Calculated properties

According to r²SCAN, In2Bi (Fm-3m) has a V/N of 34.6 Å³ per atom.
At the r²SCAN level, Mg4Pd3Cd (R-3m) shows a V/N of 16.8 Å³ per atom.
According to PET-OMAD-S (machine-learned potential), Cd2Pb3S3Se2 (Imm2) has a V/N of 31.9 Å³ per atom.
At the GGA-PBEsol level, H4FeO2Br2 (C2/m) (moments aligned in the same direction) shows a V/N of 13.4 Å³ per atom.
At the PET-MAD-S 1.6 (machine-learned potential) level, Mg2SnSiAs4 (I-4) (+1% biaxial strain parallel to (100)) shows a V/N of 25.8 Å³ per atom.
According to PET-OMat-S (machine-learned potential), RuCo2Ni2Si10 (R3m) (at 3 GPa) has a V/N of 13.2 Å³ per atom.
According to HISS, Heusler UNi2In (+2.4% biaxial strain parallel to (001)) has a V/N of 17.7 Å³ per atom.
According to HSE, Au2Pb5 (R-3m) (at 1 GPa) has a V/N of 28.6 Å³ per atom.
According to GGA-PBEsol, Fe2SiGe (P21) has a V/N of 11.4 Å³ per atom.
When BiTaO4 (Pnna) is measured, the volume is 13.72 Å³/atom (diffraction). According to r²SCAN, BiTaO4 (I41/amd) has a V/N of 15.8 Å³ per atom.
According to GGA-PBEsol, C15b Laves phase MgCu4Sn has a V/N of 14.1 Å³ per atom.
As measured, unstrained Mo2FeB2 (P4/mbm) has a volume of 10.60 Å³/atom (diffraction). According to r²SCAN, molybdenum iron boride (P4/mbm) (+2.4% biaxial strain parallel to (110)) has a V/N of 10.8 Å³ per atom.
When unstrained NbIr (P4/mmm) is measured, the volume is 15.68 Å³/atom (diffraction). At the PET-OMAD-S (machine-learned potential) level, L10 NbIr (-1% [001] uniaxial strain) shows a V/N of 15.5 Å³ per atom.
At the vdW-DF-C09 level, YGaO3 (Pm-3m) shows a V/N of 11.1 Å³ per atom.
According to SevenNet-l3i5 (machine-learned potential), PtNiSi2 (Pm) (+0.8% biaxial strain parallel to (001)) has a V/N of 13.8 Å³ per atom.
According to r²SCAN, LuFe2CoC (P4/mmm) has a V/N of 12.6 Å³ per atom.